First-principles data

Mn2SiO4 in Fd-3m by PET-OMat-S (machine-learned potential) (remark: not the ground state) -> volume 11 Å³ per atom [lab value: Mn2SiO4 (Pnma): volume = 11.62 Å³/atom (diffraction)]